Computed values

Compound & Space group & System & measured & Functional & Cell volume per atom [Å3/atom] \\
\hline
Y3C2 & R-3m, #166 & - & - & PET-OMAD-S (machine-learned potential) & 20.9 \\
BiAs3Se6 & P2_1/m, #11 & - & - & HSE06 & 26.9 \\
Zn3P2O8 & P-1 & -1.5% uniaxial strain along [010] & unstrained Zn3P2O8 (C2/c): volume 12.80 Å³/atom (diffraction) & HSE06 & 11.4 \\
InMgAsSe & R3m, #160 & - & - & PBEsol & 27.4 \\
AuBe5-type Ni5U & - & under biaxial strain of +2% in the (001) plane & - & r2SCAN & 12.7 \\
pyrochlore bismuth pyrostannate & Fd-3m, #227 & under biaxial strain of +1% in the (110) plane & - & r2SCAN & 13.8 \\
GaCoNi2O6 & R3, #146 & under biaxial strain of +1% in the (0001) plane & - & MACE-MPA-0 (machine-learned potential) & 9.7 \\
C6H14N4O4S2 & P-1 & - & volume 10.37 Å³/atom (100 K, diffraction) & rVV10 & 10.0 \\
C3H3BrN2O3 & P21/m & - & - & PET-OMat-S+D3(BJ) (machine-learned potential) & 12.3 \\
Re2Nb2STe7 & P3m1, #156 & - & - & rVV10 & 26.4 \\
C3H9ISn & P21/m & - & - & r2SCAN+D3(BJ) & 13.1 \\
GeSi5 & P-3m1 & +1% uniaxial strain along [0001] & - & CHGNet 0.3.0 (machine-learned potential) & 21.0 \\